First-principles data

With r²SCAN, we obtain for the (150) face of orthorhombic Mn₂ZnN in Cmcm a WF of 4.0 eV. Calculations on the (201) surface of Sc2Pt in Pnma with r²SCAN yield a surface energy σ of 1.4 J/m². With r²SCAN, we obtain for orthorhombic LiAlTiO₄ in Imma a mean atomic volume of 10 Å³ per atom. With r²SCAN, we obtain for the (110) face of tetragonal MnCoAl₂ in P4/mmm a surface energy σ of 2.0 J/m². Calculations on cubic YPtBi in F4̄3m with r²SCAN yield a relative energy of the ZrBeSi-type structure of 297 meV/atom. With r²SCAN, we obtain for cubic MgTaOs₂ in Fm3̄m a calculated density of 15.89 g/cm3, a signed distance to the hull of all other phases (positive above) of 82 meV/atom, an atomisation energy per atom of 6.71 eV atom⁻¹ and a density of states at the Fermi energy of 0.75 per eV per atom. With r²SCAN, we obtain for rhombohedral Y₄GeS₃ in R3̄m a heat of formation of -2.0 eV atom⁻¹. With HSE06, we obtain for Na4Sr2SiP4 in Cc a calculated bandgap energy of 1.6 eV. Calculations on tetragonal Cu₃PS₄ in I4̄2m with HSE06 yield a calculated smallest valence-to-conduction band separation at the same k-point of 2.46 eV, a calculated density of 4.13 g/cm3 and a signed distance to the hull of all other phases (positive above) of 8 meV/atom. With r²SCAN, we obtain for NaMgH3 in Pnma a heat of formation of -0.3 eV atom⁻¹. Measurements on it find a formation enthalpy of -145 kJ/mol, or -0.301 eV per atom (from hydrogen's equilibrium pressures). Calculations on rhombohedral TiNbC₂ in R3̄m with r²SCAN yield a mean atomic volume of 11 Å³ per atom. Calculations on VCrC in P21212 with r²SCAN yield a calculated bandgap energy of 0.0 eV. Calculations on Sr2LuRuO6 in P21/c with r²SCAN yield a heat of formation of -2.7 eV atom⁻¹. Calculations on the (001) surface of GeI3 in Pnma with r²SCAN+rVV10 yield a surface energy σ of 0.1 J/m². With r²SCAN+U, we obtain for the (001) face of monoclinic Mn₂Te₃O₈ in C2/c a surface energy σ of 0.4 J/m². Calculations on thortveitite-type In₂Ge₂O₇ in C2/m with HSE06 yield a calculated smallest valence-to-conduction band separation at the same k-point of 3.82 eV. In the lab, it shows a band gap of 4.43 eV. With derived from diffusion Monte Carlo on cohesion (with LDA's fixed nodes) and from the RPA on formation and cohesion (on r²SCAN's orbitals), we obtain for monoclinic LiAlAs₂O₇ in C2 a cohesive energy missed by the RPA of 0.23 eV atom⁻¹. Calculations on triclinic Zr₂MoO₆ in P1̄ with HSE06 yield a magnetic moment of 0.0 Bohr magnetons per atom. With r²SCAN, we obtain for the (20-21) surface of D019 Co3Pt in P63/mmc a WF of 4.8 eV. With HSE06, we obtain for LiAl5S8 in P-42m a calculated smallest valence-to-conduction band separation at the same k-point of 3.68 eV. Calculations on triclinic RbH₃P₂O₆ in P1̄ with r²SCAN+rVV10 yield a modulus of elasticity in shear of 11 GPa and a modulus of elasticity of 28 GPa. Calculations on rhombohedral BiFeO3 in R3c with r²SCAN yield a bulk elastic modulus of 109 GPa. Measurements on it find a bulk modulus of 100 GPa (powder, synchrotron XRD in a diamond anvil cell at room temperature). With r²SCAN, we obtain for orthorhombic Ti₄GeN₂ in Cmcm a mean atomic volume of 12 Å³ per atom. Calculations on monoclinic Ca₃SiBr₂ in C2/m with HSE06 yield a calculated bandgap energy of 1.0 eV. With r²SCAN, we obtain for orthorhombic Li₈Sb₂Te in Immm a calculated density of 3.35 g/cm3, a signed distance to the hull of all other phases (positive above) of 23 meV/atom and an atomisation energy per atom of 2.66 eV atom⁻¹. Calculations on the (303̄1) face of hexagonal WCo₇ in P6̄m2 with r²SCAN yield a surface energy σ of 2.6 J/m². With r²SCAN+U+rVV10, we obtain for tetragonal Ba₈Y₄CuMo₃O₂₄ in I4/m a calculated density of 6.17 g/cm3 and a signed distance to the hull of all other phases (positive above) of 23 meV/atom. With r²SCAN+U, we obtain for triclinic Fe₂GeO₅ in P1̄ a noncollinear stabilization energy relative to the most stable collinear configuration of 0.0 meV per magnetic atom, an energy gain of noncollinear order at fixed geometry of 0.0 meV per magnetic atom, an E(lowest coplanar or collinear) − E(noncoplanar) of 0.0 meV per magnetic atom, a stabilisation energy of the lowest-energy order found (collinear or non-collinear) with respect to the candidate's own magnetic order of 0.0 meV per magnetic atom, a net magnetic moment per magnetic atom with unconstrained spin directions of 0.00 μ_B and a magnetization allowing for noncollinear spins of 0.00 T. Calculations on tetragonal CoNi₆Al in P4/mmm with r²SCAN yield a calculated density of 8.42 g/cm3, a signed distance to the hull of all other phases (positive above) of 14 meV/atom, an atomisation energy per atom of 4.73 eV atom⁻¹ and a density of states at the Fermi energy of 0.68 per eV per atom. With HSE06, we obtain for Li3AlF6 in Pna21 a calculated bandgap energy of 10.7 eV. With r²SCAN+rVV10, we obtain for the (100) face of monoclinic CsSb₅Te₈ in C2/m a surface energy σ of 0.3 J/m². With r²SCAN, we obtain for Hf₂SnC MAX phase a mean atomic volume of 17 Å³ per atom.